Simulation summary

Within r2SCAN, Zr2Ga (I4/mcm, tetragonal) is found to have a calculated density of 6.86 g cm⁻³, an energy relative to the most stable decomposition products of -13 meV/atom, a cohesive energy of 5.27 eV per atom and a D(EF) of 0.85 per eV per atom. Within our DFT code (PBEsol), Si: silicon with 2 Pd and 1 H added, in charge state −1, structure 9f990c is found to have an E − E_start of -0.11 eV. Within LDA, Zr2AlGe (Amm2, orthorhombic) is found to have a mean atomic volume of 18 A^3/atom. Within r2SCAN, SrYPd2 (P4/mmm, tetragonal) is found to have an E_f of -0.7 eV per atom. Within PBE, Cs4LiTiO4 (I-4, tetragonal) is found to have an E_f of -1.9 eV per atom. Within r2SCAN+rVV10, K2BaTe2 (Pnma) is found to have a total magnetic moment per atom of 0.0 μB per atom. YPt2Si2 (P4/nmm, tetragonal) was studied in r2SCAN, where its mean atomic volume equals 17 A^3/atom. GaAs doped to 10^17.44 cm⁻³ with zinc, grown at 800 °C in 10^−4 bar of hydrogen with the anion chemical potential a fraction 0.7 of the way from the anion-poor to the anion-rich limit, and subsequently annealed at 600 °C was studied in VASP (PBEsol), where its log₁₀ of the hole density in cm⁻³ equals 17.40, its acceptor ionisation energy equals 0.0212 eV, its log10(compensating charge concentration [cm^-3]) equals 14.69 and its chemical-potential supersaturation equals -1.29 eV. Within r2SCAN with independent particles and HSE06's gap, LiCd7PdRh15O32 (Cm, monoclinic) (gap: HSE06, wavelength: 589, thickness: 500) is found to have a spread in the absorption edge across light polarizations of 0.04 eV, an α(589 nm) of 11.95 per μm, a maximum theoretical power conversion efficiency (PCE) of a solar absorber layer 500 nm thick of 25.1 % and an ε∞ (IPA) of 6.87. The (100) face of Pt2CuGa (P4/mmm, tetragonal) was studied in r2SCAN, where its specific surface energy equals 1.7 J/m^2. SnS with Na impurities at 10^19.6 cm⁻³, grown at 500 °C under conditions corresponding to 0.8 on a scale from anion-poor (0) to anion-rich (1) was studied in HSE (33% exact exchange) with charged-cell correction, where its acceptor ionisation energy equals 0.00140 eV. a surface with H-Si-O-Si(O)(O)-OH dimer units was studied in VASP (PBE, half hole), where its oxygen 1s binding-energy shift ΔEB equals 1.26 eV, its Si 2p chemical shift for the left atom equals 1.33 eV and its Si 2p binding energy shift of the right atom equals 3.97 eV. Within r2SCAN, Cs4Rb6Cd2O7 (P-1, triclinic) is found to have a total magnetic moment per atom of 0.0 μB per atom. Within r2SCAN, interstitial He in Ti3Ge (I-4) is found to have an E_bind (single He interstitial) of -1.63 eV, an effective volume of one added helium atom of 3.2 Å3 and a Δμ_tot of the cell upon incorporation of a single He atom of 0.00 μB. SrAuI (R-3m, rhombohedral) was studied in vdW-DF-cx, where its total magnetic moment per atom equals 0.0 μB per atom. CaSnS3 (R-3, rhombohedral) was studied in PBEsol, where its total magnetic moment per atom equals 0.0 μB per atom. Within PBE, the F–Si(O)–S–Si–OH dimer under +1.5% strain is found to have a combined strain and steric hindrance energy of 0.65 eV per dimer and an ionisation energy I of 5.61 eV. MgGeI4 (C2/m) was studied in HSE06+D3, where its calculated direct band gap equals 2.87 eV, its calculated density equals 5.05 g cm⁻³ and its energy relative to the most stable decomposition products equals 4 meV/atom. Within VASP (PBE, half hole), the Cl–Si–(μ-O)–Si(CH2)(O)–F dimer configuration with +2% applied strain is found to have an oxygen 1s binding-energy shift ΔEB of -0.57 eV and a Si 2p binding energy shift of the right atom of 2.99 eV. Within r2SCAN, orthorhombic perovskite NdRhO3 is found to have a calculated density of 8.05 g cm⁻³ and an energy relative to the most stable decomposition products of -67 meV/atom. When Rb2ZnO2 (P21/c) is measured, the volume is 21.15 Å³/atom (diffraction). Within r2SCAN, Rb2ZnO2 (Ibam, orthorhombic) is found to have a mean atomic volume of 19 A^3/atom. NiPdO4 (P2/m, monoclinic) was studied in r2SCAN+rVV10, where its mean atomic volume equals 9 A^3/atom. RaPdP (P213, cubic) was studied in PBEsol, where its E_f equals -0.9 eV per atom. HfO2: monoclinic HfO2 with 1 Ag, 1 C, 1 O and 1 H added, in charge state +2, structure ed7beb was studied in our DFT code (PBEsol), where its E − E_start equals 2.12 eV. lutetium orthoaluminate (P63/mmc, hexagonal) was studied in r2SCAN+rVV10, where its mean atomic volume equals 11 A^3/atom. Within PBE, La2Rh (I4/mcm, tetragonal) is found to have a mean atomic volume of 28 A^3/atom. LaRh2P2 (P4/nmm, tetragonal) was studied in r2SCAN, where its calculated density equals 7.96 g cm⁻³, its energy relative to the most stable decomposition products equals 0 meV/atom, its cohesive energy equals 5.55 eV per atom and its D(EF) equals 0.50 per eV per atom. CaAl2ThO6 (Pmn21, orthorhombic) was studied in DD-r2SCANH with spin-orbit coupling, where its bandgap difference (lowest direct − fundamental, DD-r2SCANH) equals 0.00 eV. Within rev-vdW-DF2, titanium tritelluride (P21/m, monoclinic) is found to have a calculated density of 6.64 g cm⁻³, an energy relative to the most stable decomposition products of 27 meV/atom and a D(EF) of 0.40 per eV per atom. BaTa2O3(AsO4)2 (R32, rhombohedral) was studied in PBEsol, where its total magnetic moment per atom equals 0.0 μB per atom. KTh2Si6 (P-3m1) was studied in PBE, where its calculated density equals 5.44 g cm⁻³, its cohesive energy equals 4.89 eV per atom and its D(EF) equals 0.54 per eV per atom. The (210) surface of LaDySi (Pnma) was studied in r2SCAN, where its specific surface energy equals 1.0 J/m^2.